## KTl2AlF6 [Fm-3m]
SevenNet-l3i5 (machine-learned potential) results
cell volume per atom: 17.1 Å³/atom

## RbCdSbBr₃Cl₃ [No. 1], -1.6% uniaxial strain parallel to [100]
PBEsol results
cell volume per atom: 34.5 Å³/atom

## Ga₄AsPSb₂ [No. 82], +0.5% uniaxial strain parallel to [100]
PBEsol results
cell volume per atom: 24.7 Å³/atom

## MgCu₂O₃ [No. 59]
r2SCAN results
cell volume per atom: 10.0 Å³/atom
measured: volume 9.94 Å³/atom (diffraction)

## FeAsTe [No. 14], -3% uniaxial strain parallel to [010]
LDA results
cell volume per atom: 16.9 Å³/atom

## FeCuS [No. 129]
LDA results
cell volume per atom: 12.2 Å³/atom

## Ca₂SnGeSe₄ [No. 10]
PBEsol results
cell volume per atom: 25.1 Å³/atom

## NaGeSb [No. 186], -1% (0001) biaxial strain
r²SCAN+SOC results
cell volume per atom: 27.5 Å³/atom

## Mg₂BiSbO₆ [No. 148]
PBEsol results
cell volume per atom: 13.2 Å³/atom

## zinc-blende BeSe, +1.6% (110) biaxial strain
PBEsol results
cell volume per atom: 17.3 Å³/atom

## CaAl₂O₄ [No. 11], -2.4% uniaxial strain parallel to [100]
PET-OMat-S (machine-learned potential) results
cell volume per atom: 10.5 Å³/atom
measured: unstrained CaAl2O4 (P21/c): volume 12.73 Å³/atom (diffraction)

## In₂Al₂GaN₄As [No. 44]
SevenNet-l3i5 (machine-learned potential) results
cell volume per atom: 14.7 Å³/atom